Computed values

* Bi0.625Y0.375VO4 (I41/amd, #141), randomly mixed alloy: HSE band gap to the lowest conduction state at the zone centre (Γ) 4.22 eV, band gap from the valence band maximum to the conduction band edge near k = (0, 0, 0.19) 4.31 eV
* rhombohedral barium cyanamide, (11-20) facet, top layer 2 N, then Ba2C2: r²SCAN energy of occupied surface states above the valence band maximum 0.15 eV, azimuthally averaged tensile surface stress 0.3 N/m
* K3Na2SnP3 (potassium sodium tin phosphide) (Cmce, #64), tin-site aluminum, under the most favorable growth conditions for the defect: r2SCAN+rVV10 with HSE06 band edges (remark: further charges may be stable) defect formation energy of the +1 charge state for E_F at the valence band edge 0.47 eV, defect formation energy of the 0 charge state for E_F at the valence band edge 0.59 eV, defect formation energy of the -1 charge state for E_F at the valence band edge 1.41 eV
* Sr2CaWO6 (P21/c), La on Ca's site: r2SCAN with HSE06 band edges (remark: further charges may be stable) free-to-bound emission linewidth at 300 K (hole capture in charge state 0) 0.64 eV
* tetragonal tin monoxide, Ag(i) diffusion, q = +1: HSE ΔE_m for migration in the (0 0 1) plane 0.43 eV
* Li4WO5 (lithium tungsten oxide) (P-1, #2), oxygen-site nitrogen, on the 2i (0.17, 0.81, 0.57) site: HSE transition level ε(3+/2+) measured from the VBM 1.07 eV, transition level ε(3+/2+) measured down from the CBM 3.99 eV
* zinc manganite (I41/amd, #141), neutral vacant oxygen site, oxygen-rich environment: r2SCAN+U E_form 4.15 eV
* BaSi4O9 (P321), interstitial Si: HSE (remark: further charges may be stable) transition level ε(4+/2+) measured from the VBM 3.90 eV, transition level ε(4+/2+) measured down from the CBM 2.55 eV, transition level ε(2+/0) measured from the VBM 4.30 eV, transition level ε(2+/0) measured down from the CBM 2.16 eV, transition level ε(0/1-) measured from the VBM 4.98 eV, transition level ε(0/1-) measured down from the CBM 1.48 eV
* A15 trivanadium silicide (Pm-3n, #223), (110) facet, top layer Si, then V: r²SCAN E_vac − E_F 4.89 eV; vs lab value: V3Si (A15 (beta-tungsten structure), Pm-3n): work function = 4.4 eV ((001) face, previous measurement quoted)
* Ag2Mn3V3O12 (silver manganese vanadium oxide) (C2/c, #15), (110) facet, top layer O, then O, MnO2 and V: r²SCAN E_vac − E_F 5.71 eV
* AuInSe2 (gold indium selenide) (P-421m, #113): r2SCAN+rVV10 electron affinity of the monolayer 3.82 eV, monolayer thickness excluding van der Waals radii 3.65 angstrom, monolayer strain on release from the crystal -0.2 %, interlayer spacing in the crystal 6.34 angstrom, d_min (interlayer, atom to atom) 3.26 angstrom
* LaMnN2 (Pmmn), (101) surface, ending in La over MnN: r²SCAN (remark: The ionisation energy lies outside the usual range, so it may be wrong) surface energy 1.21 J m⁻²